First-principles data

cubic diamond (carbon); PBEsol; theoretical smallest direct gap 5.562 eV [observed: smallest direct gap = 7.3 eV (diamond, 298 K)]
tetragonal ordered In₀.₅Ga₀.₅N (P4̄m2), uniaxial strain ∥ [001]: +2.4%, transverse dimensions constant; PBEsol; theoretical smallest direct gap 0.164 eV [observed: In0.5Ga0.5N (alloy, wurtzite, P63mc): band gap = 1.75 eV (film, 295 K, optical absorption)]
tetragonal potassium tetrachloropalladate (K₂PdCl₄) (P4/mmm); rev-vdW-DF2; theoretical smallest direct gap 1.281 eV [observed: optical gap = 1.83 eV (single crystal, 8 K, optical absorption)]
antifluorite lithium sulphide (Fm3̄m); PBE; theoretical smallest direct gap 4.244 eV
tetragonal ordered AlP₀.₅As₀.₅ (P4̄m2); PBE; theoretical smallest direct gap 1.492 eV
rhombohedral calcium metasilicate (CaSiO₃) (R3̄c), at the lattice parameters of CaCO₃; HSE06@PBE; theoretical smallest direct gap 5.978 eV
cubic gallium(III) arsenide, P = 2 GPa; HSE06@PBE; theoretical smallest direct gap 1.496 eV [observed: GaAs (F-43m) at ambient pressure: band gap = 1.35 eV (direct)]
tetragonal CdZn₂Se₃ (I4̄m2); HSE06@PBE; theoretical smallest direct gap 1.893 eV
antifluorite lithium selenide; PBE0; theoretical smallest direct gap 5.148 eV
tetragonal PTO (P4mm); GW (G₀W₀@PBE); theoretical smallest direct gap 3.903 eV
pyrite iron(II) disulfide; WC; theoretical smallest direct gap 0.367 eV
rutile SnO2 (P42/mnm); GW (G₀W₀@PBE); theoretical smallest direct gap 2.288 eV [observed: band gap = 3.7 eV (rutile)]
zinc-blende InP (F-43m), at 1 GPa; PBEsol; theoretical smallest direct gap 0.633 eV [observed: InP (F-43m) at ambient pressure: band gap = 1.35 eV (300 K)]
zinc blende beryllium selenide (F4̄3m), [111] axis strained uniaxially by -0.75%; HSE06@PBE; theoretical smallest direct gap 5.422 eV [observed: unstrained BeSe (zincblende, F-43m): smallest direct gap = 5.5 eV (direct gap at zone centre)]
cubic boron arsenide (F4̄3m), (110) plane strained biaxially by -1.2%; AM05; theoretical smallest direct gap 3.107 eV [observed: unstrained BAs (F-43m): smallest direct gap = 4.12 eV (298 K, ellipsometry)]
tetragonal ordered In₀.₂₅Ga₀.₇₅As (P4̄m2); LDA (remark: doubtful: the gap is so narrow that the bands may be crossed or inverted); theoretical smallest direct gap 0.127 eV [observed: In0.25Ga0.75As (alloy, F-43m): band gap = 1.18 eV (film, strained on GaAs, optical measurement)]